| Crystal | Symmetry | Case | Method | Remark | Result | measured |
|---|---|---|---|---|---|---|
| Lu2OF4 | Pmma | ion: Sb3+ | r2SCAN with spin-orbit coupling, ΔSCF scaled to measurement | - | Sb³⁺ ¹S_0 → ³P_1 absorption energy 4.34 eV; Eem(Sb³⁺) 2.65 eV | - |
| Sc4O4SeS | P2/m | - | r2SCAN+rVV10 | - | D_calc 4.27 g/cm^3; energy relative to competing phases 14 meV atom⁻¹; cohesive energy of the solid 6.73 eV per atom | - |
| LuMn2Si2 | I4/mmm | (001) surface | r2SCAN meta-GGA | - | r2SCAN-calculated energy of nondissociative adsorption of NH3 -0.97 eV | - |
| hBN with C on B(0,0) N(-1,-2) | - | - | ΔSCF with r2SCAN (spin-purified singlet) | - | ZPL position 2.557 eV | - |
| ScOsSi | P-62m | (11-21) surface | r2SCAN meta-GGA | - | r2SCAN-calculated energy of nondissociative adsorption of N2 -1.03 eV | - |
| SrPdO2 | P4/mmm | - | r2SCAN meta-GGA | - | D_calc 6.66 g/cm^3; energy relative to competing phases 80 meV atom⁻¹; cohesive energy of the solid 4.71 eV per atom | - |
| Si: silicon with 1 As added and 2 Si removed, structure 07a141 | - | - | r2SCAN meta-GGA | - | total energy change from the initial state -0.99 eV | - |
| Hf2P3Se | P4/nmm | - | r2SCAN+rVV10 | - | D_calc 8.23 g/cm^3; energy relative to competing phases 48 meV atom⁻¹; cohesive energy of the solid 5.57 eV per atom; total DOS at the Fermi energy 0.23 per eV per atom | - |
| A15 Nb3Sb | - | - | r2SCAN meta-GGA | - | formation energy per atom -0.36 eV per atom | - |
| Ta9O21(AsO4) | I-4 | - | r2SCAN meta-GGA | - | volume 13.5 Å3/atom | - |
| ThZrSn | I4/mmm | - | r2SCAN+rVV10 | - | magnetization M 0.00 Bohr magnetons per atom | - |
| Ruddlesden-Popper Rb3Cd2Cl7 | - | - | r2SCAN+rVV10 | - | D_calc 3.44 g/cm^3; energy relative to competing phases 14 meV atom⁻¹; cohesive energy of the solid 3.09 eV per atom | - |
| Cl–Si–Si–Cl surface dimer under −1% strain | - | - | r2SCAN ΔSCF with a full core hole | - | 2p core-level shift (CLS) of the left silicon atom 0.78 eV; Si 2p chemical shift for the right-hand atom 0.78 eV | - |
| SnS doped to 10^18.15 cm⁻³ with sodium, grown at 325 °C in 10^−2.5 bar of hydrogen with the anion chemical potential a fraction 1 of the way from the anion-poor to the anion-rich limit, and subsequently annealed at 275 °C | - | - | VASP (PBEsol with hybrid band edges) | hydrogen from H2 or its compound with the anion, whichever gives it the lower chemical potential | log10 p (cm^-3) 18.54 | - |
| Ag2ZrCl6 | R-3 | - | r2SCAN+rVV10 | - | formation energy per atom -1.50 eV per atom | - |
| α-Li3BN2 | - | (001) surface | r2SCAN+rVV10 | - | surface energy σ 1.04 J/m^2 | - |
| SrHF | P42/mmc | - | DD-RSH-CAM with spin-orbit coupling | - | theoretical energy by which the lowest direct gap exceeds the band gap with the DD-RSH-CAM functional 0.08 eV | - |
| Ba5Ta2O10 | C2 | - | r2SCAN meta-GGA | - | volume 16.4 Å3/atom | - |
| Na3TlI4 | Pm-3m | - | r2SCAN+rVV10 | - | magnetization M 0.00 Bohr magnetons per atom | - |
| ErLuCl6 | C2 | - | r2SCAN+rVV10 | 4f moments left out | magnetization M 0.00 Bohr magnetons per atom | - |
| RuAl3 | P63/mmc | - | r2SCAN meta-GGA | - | volume 15.2 Å3/atom | - |
| Th2COF2 | P2/m | - | r2SCAN+rVV10 | - | formation energy per atom -3.13 eV per atom | - |
| Pt5TlP | P4/mmm | (001) surface | PET-MAD, on a structure that it relaxed and DFT didn't | - | carbon adatom adsorption energy Ead predicted by an ML potential on its own relaxed structure 2.42 eV; CH3 adsorption energy from relaxation with a machine-learned potential 0.09 eV; ΔE_ads(C) − ΔE_ads(CH3) (MLIP energies, MLIP-relaxed geometry) 2.33 eV | - |
| ilmenite-type NaNbO3 | R-3 | - | r2SCAN+rVV10 | - | D_calc 4.32 g/cm^3; energy relative to competing phases 9 meV atom⁻¹; cohesive energy of the solid 6.06 eV per atom | NaNbO3 (orthorhombic, Pbcm): density = 4.55 g/cm³ |
| GaAs with an AlAs content of 40% and beryllium doping of 10^17.6 cm⁻³, for a growth temperature of 900 °C and an anion share of 0.7 | - | - | VASP (PBEsol with hybrid band edges) | - | log10 p (cm^-3) 17.52; supersaturation Δμ -1.08 eV | - |
| RbZr4N5 | P63mc | - | r2SCAN+rVV10 | - | formation energy per atom -1.73 eV per atom | - |
| H–Si(O)(O)–CH2–Si–F dimers at −1% strain | - | - | DFT (PBE) | - | ΔE(strain + steric) 0.73 eV per dimer; ionisation energy I 4.42 eV | - |
| Ru2GaGe | P4/mmm | (102) surface | RPBE | - | H adsorption energy (RPBE) -0.19 eV; energy of adsorption of CH3 (GGA-RPBE) 0.93 eV; RPBE adsorption energy difference ΔE_H − ΔE_CH3 -1.12 eV | - |
| LiMg3 | P63/mmc | ion: H, by: interstitial, directions: 3 | a learned potential (on structures that it relaxed and DFT didn't) | - | 3D migration barrier of interstitial H (machine-learning potential) 0.27 eV | - |
| Li2ZnCl4 | Cmmm | - | r2SCAN meta-GGA | - | volume 19.1 Å3/atom | Li2ZnCl4 (Fd-3m): volume = 19.77 Å³/atom (diffraction) |
| RhPdIn2 | Fm-3m | (110) surface | RPBE | - | C adsorption energy (RPBE) 3.60 eV; energy of adsorption of CH3 (GGA-RPBE) 1.17 eV; RPBE adsorption energy difference ΔE_C − ΔE_CH3 2.43 eV | - |
| Ba6Nb2O11 | Cm | - | r2SCAN meta-GGA | - | volume 18.0 Å3/atom | - |